DFT results

Q: What does PBE give for NaCl-type LiH ([110]–[001] shear strain: +5.4%)?
A: The lowest Γ-point phonon frequency excluding acoustic modes (imaginary reported as negative) is 586.2 cm^-1, the relative permittivity εr (electronic contribution, averaged over directions) is 4.385 and the mean long-wavelength refractive index is 2.094.
As measured, unstrained LiH (Fm-3m) has an electronic permittivity of 3.61 and a refractive index of 1.9 (prism indices at 436-589 nm extrapolated to infinite wavelength).

Q: What does PET-OMat-S+D3(BJ) (machine-learned potential) give for In2SeS (R3m)?
A: The lowest Γ-point phonon frequency excluding acoustic modes (imaginary reported as negative) is 44.65 cm^-1.

Q: What does rVV10 give for SnPt3S4Se4 (P2/m, monoclinic)?
A: The lowest Γ-point phonon frequency excluding acoustic modes (imaginary reported as negative) is 29.70 cm^-1.

Q: What does LDA give for Co3Ni2Si10 (cobalt nickel silicide) (C2/m, monoclinic)?
A: The lowest Γ-point phonon frequency excluding acoustic modes (imaginary reported as negative) is 131.1 cm^-1.

Task: estimate the MACE-MPA-0 (machine-learned potential) result for a two-dimensional structure of GaTe (gallium telluride) (in the GaSe lattice).
Answer: lowest Γ-point phonon frequency excluding acoustic modes (imaginary reported as negative) 45.29 cm^-1

Q: What does PBE give for ordered CoGa0.5Al0.5 (P4/mmm, tetragonal) (+2% biaxial (110) strain at constant perpendicular cell length)?
A: The lowest Γ-point phonon frequency excluding acoustic modes (imaginary reported as negative) is 160.0 cm^-1.

Task: estimate the PET-OMAD-S (machine-learned potential) result for SnWO5 (tin tungsten oxide) (Pm, monoclinic).
Answer: lowest Γ-point phonon frequency excluding acoustic modes (imaginary reported as negative) -104.9 cm^-1

Q: What does MACE-MPA-0+D3(BJ) (machine-learned potential) give for Cd3Se2Te (P3m1, trigonal) (+3% biaxial (0001) strain at constant perpendicular cell length)?
A: The lowest Γ-point phonon frequency excluding acoustic modes (imaginary reported as negative) is 27.04 cm^-1.